Calculations on In2Se5S (space group P1) with PET-OMAD-S+D3(BJ) (machine-learned potential) yield a mean atomic volume of 25.0 Å3/atom.

With WC, we obtain for Nb3Al5 (space group Cmmm) an electronic DOS in a window of about ±0.2 eV centered on the Fermi energy of 0.492 states/eV per atom.

Calculations on Mg3MoP4 (space group Pmn21) with DFT-HSE06 (remark: without LO-TO splitting) yield a highest-frequency Γ mode without LO–TO splitting of 436 cm-1.

With DFT-PBEsol, we obtain for K2RbNbO4 (space group I-4) (remark: without LO-TO splitting) a highest-frequency Γ mode without LO–TO splitting of 799 cm-1.

With DFT-r2SCAN, we obtain for Zn3S2Te (space group I-4m2) (+1.2% (001) biaxial strain) a mean atomic volume of 22.5 Å3/atom.

With BKS (force field), we obtain for beta-cristobalite silica (space group I-42d) (shear strain of +3.6% between the [110] and [001] directions) (remark: doubtful) an elastic strain energy of 5.057 meV per atom and a shear stress τ of 2.612 GPa.

Calculations on AuCuIn2O4 (space group P-6m2) (pressurized to 4 GPa) with DFT-HSE06 yield a min. optical phonon freq. at Γ (imag. as negative) of 33.50 cm-1.

Calculations on NaAlSe2 (space group R-3m) with AM05 (remark: doubtful: it includes the strain energy of another functional's geometry) yield an E_form of -0.98 eV atom⁻¹.

With DFT-PBEsol, we obtain for YCuS2 (space group R-3m) (remark: without LO-TO splitting) a highest-frequency Γ mode without LO–TO splitting of 431 cm-1.

Calculations on AlIn3NP3 (space group Cm) (+1.2% shear strain between [100] and [010]) with GFN1-xTB (tight binding) yield a min. optical phonon freq. at Γ (imag. as negative) of 44.44 cm-1.

Calculations on HgZn3S4 (space group P-43m) with WC yield a calculated electronic band gap of 1.15 eV.

Calculations on Ga2Al2P3Sb (space group R3m) (shear strain of +6.75% between the [0001] and [1-100] directions) with DFT-HSE06 yield a calculated min. direct gap of 0.851 eV, an elastic strain energy of 13.55 meV per atom and a shear stress τ of 2.907 GPa.

With DFT-HSE06, we obtain for Cs3In2I5 (space group C2/m) a calculated min. direct gap of 3.373 eV.

With PET-OMAD-S (machine-learned potential), we obtain for Ag2CuIn (space group P4/mmm) a mean atomic volume of 16.4 Å3/atom.

With DFT-HSE06, we obtain for Al2BN2P (space group Imm2) (on the lattice of Ga2BN2P) a calculated min. direct gap of 2.400 eV.

With TASK, we obtain for Rh2Cu3 (space group I4/mmm) an electronic DOS in a window of about ±0.2 eV centered on the Fermi energy of 0.835 states/eV per atom, a spin polarization near the Fermi level of -50.84 % and a maximum atom-resolved spin moment of 0.769 Bohr magnetons.

Calculations on Cd2HgZnTe4 (space group P3m1) with DFT-HSE06 yield a mean atomic volume of 33.8 Å3/atom.

With rVV10, we obtain for SbTe2 (space group C2/m) (remark: without LO-TO splitting) a highest-frequency Γ mode without LO–TO splitting of 159 cm-1.

With DFT-PBEsol, we obtain for Ra2YAsO6 (space group Fm-3m) a min. optical phonon freq. at Γ (imag. as negative) of 100.1 cm-1, a mean high-frequency relative permittivity of 4.636, an isotropically averaged refractive index n(λ → ∞) of 2.153 and a birefringence (n_e − n_o) of 0.000.

With r²SCAN+SOC, we obtain for Al3N2As (space group Cm) an electronic DOS in a window of about ±0.4 eV centered on the Fermi energy of 0.066 states/eV per atom.

Calculations on In2Ga2AlAs5 (space group Imm2) with DFT-r2SCAN yield an E_form of -0.45 eV atom⁻¹.

Calculations on PdPtF6 (space group R-3) (-1% uniaxial strain along [0001]) with MACE-MPA-0 (machine-learned potential) yield a mean atomic volume of 14.7 Å3/atom. In experiments on unstrained PdPtF6 (R-3), the volume is 13.11 Å³/atom (diffraction).

With PET-OMat-S (machine-learned potential), we obtain for Eu4PtPd (space group C2/m) a Hill shear modulus of 8.51 GPa, a polycrystalline Young's modulus (Hill) of 22.12 GPa, a ν_VRH of 0.300, a polycrystalline P-wave velocity of 2.037 km s⁻¹, an isotropic aggregate V_S of 1.089 km s⁻¹ and a Θ_D (elastic) of 110.6 K.

With PET-OMAD-S (machine-learned potential), we obtain for RhPb2 (space group Fm-3m) a min. optical phonon freq. at Γ (imag. as negative) of 102.3 cm-1.